When trigonal TaNbCN (P3m1, no. 156) is calculated with PBEsol, the lattice constant a is 2.979 angstrom and the c-axis lattice parameter is 5.701 angstrom.

We ran PBEsol on indium-site tin in tetragonal InSb (I-4m2, no. 119) (under +1% of biaxial strain in the (001) plane, 25% Sn) and found that its lattice constant a is 4.658 angstrom, its mean dopant–neighbour distance over the 4 closest atoms is 2.895 angstrom and its per-atom volume change ΔV/V0 is 2.479 %.

We ran LDA on copper-site cobalt (next to 4 Al and 4 Cu) in β1-Cu3Al (1 in 24) and found that its lattice constant a is 5.685 angstrom, its mean dopant–neighbour distance over the 8 closest atoms is 2.440 angstrom and its per-atom volume change ΔV/V0 is -0.430 %.

We ran PBE on Si substituting for P (next to 2 Nb and 4 Ta) in TaNbAsP (Cm) (16.7% Si) and found that its lattice constant a is 12.01 angstrom, its lattice constant b is 3.417 angstrom, its c-axis lattice parameter is 6.855 angstrom, its mean dopant–neighbour distance over the 6 closest atoms is 2.576 angstrom and its per-atom volume change ΔV/V0 is 0.405 %.

When Cd substituting for Al (next to 8 Al and 4 Cu) in Cu2Al3 (I4/mmm) (1 in 15) is calculated with r2SCAN, the lattice constant a is 2.767 angstrom, the c-axis lattice parameter is 18.28 angstrom, the mean dopant–neighbour distance over the 12 closest atoms is 2.829 angstrom and the per-atom volume change ΔV/V0 is 1.715 %.

We ran r2SCAN on sulfur-site phosphorus in O3-type NaCrS2 (25% P) and found that its lattice constant a is 3.526 angstrom, its c-axis lattice parameter is 19.85 angstrom, its mean dopant–neighbour distance over the 3 closest atoms is 2.487 angstrom and its per-atom volume change ΔV/V0 is 0.171 %.

When cubic CaPd3O4 (Pm-3n, no. 223) is calculated with PBEsol, the lattice constant a is 5.728 angstrom. When CaPd3O4 (Pm-3n) is measured, a = 5.747 Å (NaxPt3O4 type, X-ray powder diffraction).

We ran PBE+D3(BJ) on TiSn4S10 (C2/m) and found that its lattice constant a is 21.94 angstrom, its lattice constant b is 3.610 angstrom, its c-axis lattice parameter is 8.572 angstrom, its ρ_calc is 4.304 g cm⁻³, its average nearest-neighbour interatomic distance is 2.530 angstrom and its β (conventional cell) is 106.6 deg.

We ran PBE on Fe substituting for Co in Ta2Co (I4/mcm) (under -1% of biaxial strain in the (001) plane, 25% Fe) and found that its lattice constant a is 6.065 angstrom, its c-axis lattice parameter is 5.044 angstrom, its mean dopant–neighbour distance over the 10 closest atoms is 2.580 angstrom and its per-atom volume change ΔV/V0 is 0.584 %.

When monoclinic Hg2GeSe4 (C2, no. 5) is calculated with r2SCAN, the lattice constant a is 8.152 angstrom, the lattice constant b is 11.48 angstrom, the c-axis lattice parameter is 5.763 angstrom, the ρ_calc is 6.874 g cm⁻³, the average nearest-neighbour interatomic distance is 2.471 angstrom and the average distance from Ge to its 4 nearest neighbors is 2.381 angstrom. In experiments on Hg2GeSe4 (low-temperature tetragonal, I-4), the density is 7.223 g/cm³ (298 K, calculated from lattice parameters, X-ray).

We ran rev-vdW-DF2 on PbCdSSe (R3m) and found that its lattice constant a is 4.020 angstrom and its c-axis lattice parameter is 21.23 angstrom.

When hexagonal Mn3Ge (P63/mmc, no. 194) is calculated with PBEsol, the lattice constant a is 5.086 angstrom, the c-axis lattice parameter is 4.106 angstrom, the ρ_calc is 8.573 g cm⁻³, the average nearest-neighbour interatomic distance is 2.478 angstrom and the shortest nearest-neighbor distance is 2.456 angstrom. In experiments on it, a = 5.36, c = 4.32 Å (hexagonal DO19).

When FeB-type HfSi (Pnma) is calculated with PBE, the lattice constant a is 6.910 angstrom, the lattice constant b is 3.799 angstrom, the c-axis lattice parameter is 5.253 angstrom, the ρ_calc is 9.951 g cm⁻³, the average nearest-neighbour interatomic distance is 2.595 angstrom and the shortest nearest-neighbor distance is 2.477 angstrom. In the lab, it shows a = 6.889, b = 3.772, c = 5.223 Å (diffraction, on the paper's own axes) and a density of 10.27 g/cm³ (FeB type).

We ran r2SCAN on monoclinic Ni3In2Bi2 (C2/m, no. 12) and found that its lattice constant a is 12.78 angstrom, its lattice constant b is 4.133 angstrom, its c-axis lattice parameter is 5.469 angstrom, its ρ_calc is 9.985 g cm⁻³, its average nearest-neighbour interatomic distance is 2.619 angstrom and its β (conventional cell) is 108.5 deg.

We ran r2SCAN on NaZnSb (P4/nmm) and found that its lattice constant a is 4.420 angstrom and its c-axis lattice parameter is 7.429 angstrom. In experiments on NaZnSb (P4/nmm), a = 4.42, c = 7.478 Å (tetragonal PbClF (Cu2Sb) type, single crystal, 173 K, single-crystal X-ray diffraction).

We ran r2SCAN on wurtzite ZnS and found that its lattice constant a is 3.804 angstrom, its c-axis lattice parameter is 6.245 angstrom, its ρ_calc is 4.134 g cm⁻³, its average nearest-neighbour interatomic distance is 2.333 angstrom and its shortest nearest-neighbor distance is 2.333 angstrom. Measurements on ZnS (P63mc) find a = 3.814, c = 6.258 Å (hexagonal) and a density of 4.09 g/cm³ (wurtzite 2H, X-ray density).

We ran PBE on Zn substituting for Ga in InGaAl2O6 (R3) (1 in 4) and found that its lattice constant a is 5.096 angstrom, its c-axis lattice parameter is 13.59 angstrom, its mean dopant–neighbour distance over the 6 closest atoms is 2.121 angstrom and its per-atom volume change ΔV/V0 is 0.618 %.

When antimony-site lead in ullmannite (NiSbS) (25% Pb) is calculated with r2SCAN, the lattice constant a is 5.948 angstrom, the mean dopant–neighbour distance over the 4 closest atoms is 2.648 angstrom and the per-atom volume change ΔV/V0 is 0.946 %.

When HfZrCrN3 (P3m1) is calculated with PBE, the lattice constant a is 3.179 angstrom and the c-axis lattice parameter is 7.445 angstrom.

We ran PBE on natrite (Na2CO3) and found that its lattice constant a is 8.959 angstrom, its lattice constant b is 5.340 angstrom, its c-axis lattice parameter is 6.144 angstrom, its ρ_calc is 2.450 g cm⁻³, its average nearest-neighbour interatomic distance is 1.692 angstrom and its β (conventional cell) is 102.2 deg. Experiment gives it a = 8.92, b = 5.245, c = 6.05 Å (single crystal, 295 K, single-crystal X-ray diffraction, on the paper's own axes) and a density of 2.533 g/cm³ (given as specific gravity).

We ran r2SCAN on sulfur-site phosphorus in hexagonal Zr2N2S (P63/mmc, no. 194) (1 in 8) and found that its lattice constant a is 3.615 angstrom, its c-axis lattice parameter is 12.91 angstrom, its mean dopant–neighbour distance over the 12 closest atoms is 2.991 angstrom and its per-atom volume change ΔV/V0 is 0.206 %.

When Ge substituting for Al in Al (I4/mmm) (1 in 36) is calculated with r2SCAN, the lattice constant a is 2.829 angstrom, the c-axis lattice parameter is 3.989 angstrom, the mean dopant–neighbour distance over the 12 closest atoms is 2.841 angstrom and the per-atom volume change ΔV/V0 is 0.329 %.

When rhombohedral PbSnSeTe (R3m, no. 160) is calculated with PBE, the lattice constant a is 4.463 angstrom and the c-axis lattice parameter is 21.94 angstrom.

When CoPtSi2 (Pmn21) is calculated with PBEsol, the lattice constant a is 3.423 angstrom, the lattice constant b is 5.244 angstrom and the c-axis lattice parameter is 5.872 angstrom.

We ran PBEsol on tetragonal Si4C3Ge (P-4m2, no. 115) and found that its lattice constant a is 3.206 angstrom and its c-axis lattice parameter is 9.612 angstrom.

When a sheet of GeSb2Se2Te2 is calculated with PBE, the lattice constant a is 4.145 angstrom, the average nearest-neighbour interatomic distance is 2.880 angstrom, the thickness excluding van der Waals radii is 10.99 angstrom and the average distance from Ge to its 3 nearest neighbors is 2.674 angstrom.

We ran PBEsol on carbon-site boron (site 2 of 3) in 6H-SiC (1 in 24) and found that its lattice constant a is 3.085 angstrom, its c-axis lattice parameter is 15.20 angstrom, its mean dopant–neighbour distance over the 4 closest atoms is 1.946 angstrom and its per-atom volume change ΔV/V0 is 0.905 %.

When sulfur-site phosphorus (site 2 of 4) in a sheet of Sn3S4Se2 (1 in 12) is calculated with PBEsol, the lattice constant a is 3.709 angstrom, the lattice constant b is 19.02 angstrom, the thickness excluding van der Waals radii is 3.238 angstrom, the mean dopant–neighbour distance over the 3 closest atoms is 2.610 angstrom and the ΔA_atom/A_atom is -0.821 %.

When titanium-site hafnium (site 1 of 2) in trigonal TiSi2C3 (P3m1, no. 156) (1 in 8) is calculated with PBEsol, the lattice constant a is 3.155 angstrom, the c-axis lattice parameter is 15.71 angstrom, the mean dopant–neighbour distance over the 4 closest atoms is 2.095 angstrom and the per-atom volume change ΔV/V0 is 1.053 %.

When orthorhombic SnHf3O8 (Immm, no. 71) is calculated with PBEsol, the lattice constant a is 6.404 angstrom, the lattice constant b is 6.778 angstrom, the c-axis lattice parameter is 6.818 angstrom, the ρ_calc is 8.777 g cm⁻³, the average nearest-neighbour interatomic distance is 2.071 angstrom and the shortest nearest-neighbor distance is 2.067 angstrom.

When As substituting for S (site 4 of 4) in TiSn3S6Se2 (Cm) (1 in 12) is calculated with PBEsol, the lattice constant a is 12.51 angstrom, the lattice constant b is 7.493 angstrom, the c-axis lattice parameter is 7.224 angstrom, the mean dopant–neighbour distance over the 3 closest atoms is 2.735 angstrom and the per-atom volume change ΔV/V0 is -0.042 %.

We ran PBE on B1 PbSe and found that its lattice constant a is 6.217 angstrom. When it is measured, a = 6.127 Å (NaCl type, 300 K).